First-principles data

| Crystal | Space group | System | Theory | Remark | Result | measured |
|---|---|---|---|---|---|---|
| tetragonal platinum(II) fluoride | P42/mnm | - | AM05 | doubtful: a missing or small moment may come from starting with too little spin, or none | near-Fermi-level density of states (DOS, window half-width ≈ 0.2 eV) 0.750 states/eV per atom | - |
| tetragonal RuSrBa2S6 | I4/m | - | PBEsol+DMFT | - | largest local d moment surviving at long times in the paramagnet 0.298 Bohr magnetons; largest instantaneous d-shell moment m_inst 1.280 Bohr magnetons | - |
| tetragonal HgGeBi2 | I-42d | +1.6% uniaxial strain along [110] | DFT-r2SCAN | - | near-Fermi-level density of states (DOS, window half-width ≈ 0.2 eV) 0.150 states/eV per atom; strain energy per atom 0.994 meV per atom; axial stress under uniaxial loading (tensile positive) 0.590 GPa | - |
| rhombohedral Cd2BO3F | R-3c | - | DFT-HSE06 | - | theoretical band-gap energy 3.76 eV | - |
| tetragonal Sn2CdS3 | I4/mmm | I4/mmm order | DFT-HSE06 | - | near-Fermi-level density of states (DOS, window half-width ≈ 0.4 eV) 0.039 states/eV per atom | - |
| tetragonal Zn2Pt2Sm | P4/mmm | - | optPBE-vdW | - | total magnetic moment per atom 1.18 μ_B/atom | - |
| cubic Au7LaO12 | Im-3 | - | mBEEF | - | near-Fermi-level density of states (DOS, window half-width ≈ 0.4 eV) 0.272 states/eV per atom | - |
| orthorhombic CaCuRbS2 | Cmme | - | TM | - | m_e* 0.76 m0 | - |
| tetragonal Bi2FeBa7O2 | I4/mmm | - | MACE-MPA-0 (machine-learned potential) | - | bulk modulus B_0 24 GPa | - |
| orthorhombic Sc5SeS4 | Immm | -1.5% uniaxial strain along [100], other dimensions held | DFT-r2SCAN | - | near-Fermi-level density of states (DOS, window half-width ≈ 0.2 eV) 0.534 states/eV per atom; strain energy per atom 2.217 meV per atom; axial stress under uniaxial loading (tensile positive) -2.665 GPa | - |
| rhombohedral MgCd3Se4 | R3m | - | DD-PBE0 | - | theoretical E_g (direct) 1.942 eV | - |
| orthorhombic MoTaHf2Ge2 | Pmc21 | - | PET-OMat-S (machine-learned potential) | - | formation energy -0.58 eV atom⁻¹ | - |
| C4MnNTe5 | C2/c | - | r2SCAN+D3(BJ) | doubtful | volume per atom 23.5 Å3/atom | - |
| TiFe2Ga | Fm-3m | - | SevenNet-0 (machine-learned potential) | doubtful: the cell is unstable against strain in DFT | bulk modulus B_0 171 GPa | - |
| monoclinic NiIr2PtGe4 | Pm | - | PET-OMat-S (machine-learned potential) | - | volume per atom 15.8 Å3/atom | - |
| orthorhombic Al3Ta2 | Cmcm | at 5 GPa | optB88-vdW | - | near-Fermi-level density of states (DOS, window half-width ≈ 0.2 eV) 0.554 states/eV per atom | - |
| SrTl2Se2O8 | R-3m | - | SevenNet-0 (machine-learned potential) | - | elastic constant C44 2.98 GPa; ν_VRH 0.392; longitudinal sound velocity v_l (polycrystalline) 1.798 km s⁻¹; transverse elastic wave velocity in the polycrystal 0.757 km s⁻¹; elastic Debye temperature θ_D 97.06 K | - |
| Au2AgCu2Sn2 | C2/m | - | DFT-r2SCAN | - | formation energy 0.05 eV atom⁻¹ | - |
| Sn2As2Se | R-3m | - | HSE06+D3(BJ) | - | theoretical band-gap energy 0.00 eV | - |
| triclinic Ni8Pt2FeMn5 | P-1 | -2% biaxial strain in the (001) plane | DFT-PBEsol | - | total magnetic moment per atom 1.10 μ_B/atom | - |
| tetragonal Ta2CrCN2 | I4/mmm | - | PET-OMat-S (machine-learned potential) | - | elastic constant C44 55.88 GPa; ν_VRH 0.344; longitudinal sound velocity v_l (polycrystalline) 5.524 km s⁻¹; transverse elastic wave velocity in the polycrystal 2.694 km s⁻¹; elastic Debye temperature θ_D 411.1 K | - |
| perovskite rubidium calcium hydride | - | +2.4% biaxial strain in the (001) plane, other dimensions held | DFT-HSE06 | - | theoretical E_g (direct) 4.480 eV; strain energy per atom 4.316 meV per atom; half-trace of the in-plane stress tensor (compression negative) 1.390 GPa | - |
| triclinic C6H4F8N2O6 | P-1 | +0.8% biaxial strain in the (100) plane | HSE06+D3 | - | maximum first-shell bond length around oxygen 1.424 angstrom; relative change in the (100) interplanar spacing -0.175 % | - |
| tetragonal Sn6ScCa | P4/mmm | - | DFT-PBEsol | - | formation energy -0.42 eV atom⁻¹ | - |
| Co7Pt | Fm-3m | +1% biaxial strain in the (001) plane | DFT-PBEsol | - | near-Fermi-level density of states (DOS, window half-width ≈ 0.2 eV) 1.170 states/eV per atom; DOS spin polarization near E_F -73.74 %; largest atomic spin magnetic moment 1.814 Bohr magnetons; half-trace of the in-plane stress tensor (compression negative) 2.918 GPa | - |
| monoclinic Sn4CuAg4Au | Pm | at 1 GPa | DFT-PBEsol | - | near-Fermi-level density of states (DOS, window half-width ≈ 0.2 eV) 0.318 states/eV per atom | - |
| trigonal Co2TiSi6 | P-3m1 | -2% biaxial strain in the (11-20) plane | PET-OMat-S (machine-learned potential) | - | strain energy per atom 7.723 meV per atom; half-trace of the in-plane stress tensor (compression negative) -4.452 GPa | - |
| trigonal Zn3SSe2 | P3m1 | - | DFT-PBEsol | - | formation energy -0.70 eV atom⁻¹ | - |
| C10H10Br6IN2P | C2/m | at 1 GPa | HSE06+D3 | - | maximum first-shell bond length around bromine 2.348 angstrom; change in cell volume -8.444 % | - |
| CrGa | P21 | - | DFT-PBEsol | doubtful: it relaxed to a cell whose proportions differ from the given one's by over 8% | volume per atom 13.1 Å3/atom | CrGa (R-3m): volume = 13.78 Å³/atom (diffraction) |
| GaBSb2 | R3m | - | DFT (LDA) | - | near-Fermi-level density of states (DOS, window half-width ≈ 0.2 eV) 0.061 states/eV per atom | - |
| GaAlN2 | Pmm2 | - | DFT-PBEsol | - | formation energy -1.06 eV atom⁻¹ | - |